Calculated properties

When LiBaHgF6 (P312) is calculated with r²SCAN, the electrons per atom (filled shells, Ba 5p) is 5.9, the band centre from the Fermi level (filled shells, Ba 5p) is -9.75 eV, the electrons per atom (filled shells, Hg 5d) is 9.6, the band centre from the Fermi level (filled shells, Hg 5d) is -5.00 eV, the electrons per atom (filled shells, F 2p) is 5.7 and the band centre from the Fermi level (filled shells, F 2p) is -2.44 eV. When CaWN3 (C2/m) is calculated with r²SCAN, the volume is 14 Å³ per atom. When Lu(SeO3)F (P2_1/m) is calculated with r²SCAN, the nearest neighbours (Se–O) is 1.67 Å and the nearest neighbours (Lu–F) is 2.14 Å. We ran r²SCAN on MnNi4Ga3 (R-3m) and found that its width of hyperbolic range is 0.00 eV and its mean interband ε2 from 800 to 2500 nm is 22. When Ni(NO3)2 (nickel nitrate) (Pa-3) is calculated with r²SCAN+U, the net moment is 0.2 μB per atom. We ran r²SCAN on SrAg2GeSe2S2 (C2) and found that its mean Bader basin volume (Ag) is 21.4 Å³, its mean Bader basin volume (Sr) is 20.2 Å³, its mean Bader basin volume (Ge) is 13.6 Å³, its mean Bader basin volume (Se) is 30.5 Å³ and its mean Bader basin volume (S) is 27.9 Å³. When LaZn13 (Fm-3c) is calculated with r²SCAN, the states at the Fermi level per eV per atom of its element (La 5d) is 0.91, the states at the Fermi level per eV per atom of its element (La 4f) is 0.12 and the states at the Fermi level per eV per atom of its element (Zn 3d) is 0.007. When AlH3 (R-3c) is measured, the optical gap is 3.72 eV (powder, UV-vis diffuse reflectance absorption edge). When AlH3 (Pnnm) is calculated with HSE, the calculated least direct gap is 4.55 eV and the calculated band gap with spin-orbit coupling is 4.39 eV.